Crystal  Space group  Case  measured  Functional  Remark  Result
MnPd3Ga2  P4/mmm  (110) surface, 6.6 Å film  -  PBEsol  doubtful  DOS near EF (about ±0.2 eV) 0.488 states/eV per atom
V7Sn  I4/mmm  -  -  PBEsol  -  lowest zone-centre optic mode frequency (negative when imaginary) 112.8 cm-1
ε-molybdenum trioxide  -  Mo-site Zn, 25% Zn doping  undoped MoO3 (orthorhombic layered, Pnma): band gap 3.0 eV  B3PW91  doubtful  calculated maximum gap around the Fermi energy 1.779 eV
Sr2CuO2Cl2 (strontium copper oxychloride)  I4/mmm  Cl-site Te, 1 out of 10  -  PBEsol  doubtful  DOS near EF (about ±0.4 eV) 0.204 states/eV per atom